DFT results

* Au1 H6 Na1 Si1 (P1): r2SCAN+rVV10 enthalpy of formation -0.03 eV per atom
* Ba2 Cl8 Mn1 Tl1 (P-1): r2SCAN+U+rVV10 m*h (3° off [110]) 0.63 m₀, m*h (8° off [1−10]) 16 m₀, hole effective mass at 5° from the normal to the ab plane 49 m₀
* Na2BaNpCl8 (P2/m): r2SCAN+rVV10 shifted to the HSE06 gap RI (long-wavelength limit) 1.71, electronic part of the relative permittivity (εel) 2.91, index of refraction n for 589 nm light 1.74, Δn (long-wavelength limit) 0.045, 589 nm birefringence 0.050, photon energy hν at the 1 per micron onset of direct absorption 3.56 eV
* Ba1 Bi1 Hg1 Rb1 (F-43m): r2SCAN+SOC valence-band spin splitting 37 meV, k-linear spin-splitting coefficient of the valence band 1.0 eV Å, conduction band spin-splitting energy 5 meV
* silver(II) fluoride (Cmce): r2SCAN+rVV10 volume 13.6 Å³/atom [experiment: AgF2 (Pbca): volume 13.80 Å³/atom (diffraction)]
* Bi1 Br8 Cs1 Mn2 (R32): r2SCAN+U+rVV10 magnitude of the Mn spin magnetic moment with spin-orbit coupling 4.35 μ_B
* As2 Mo1 O8 Tl1 (P-1): r2SCAN+U magnitude of the Mo spin magnetic moment with spin-orbit coupling 0.55 μ_B, net μ_spin (SOC) 1.00 μB per formula unit
* Br8 Hg2 Pu1 Tl1 (P-1): r2SCAN+rVV10 magnitude of the Pu spin magnetic moment with spin-orbit coupling 4.61 μ_B, net μ_spin (SOC) 4.86 μB per formula unit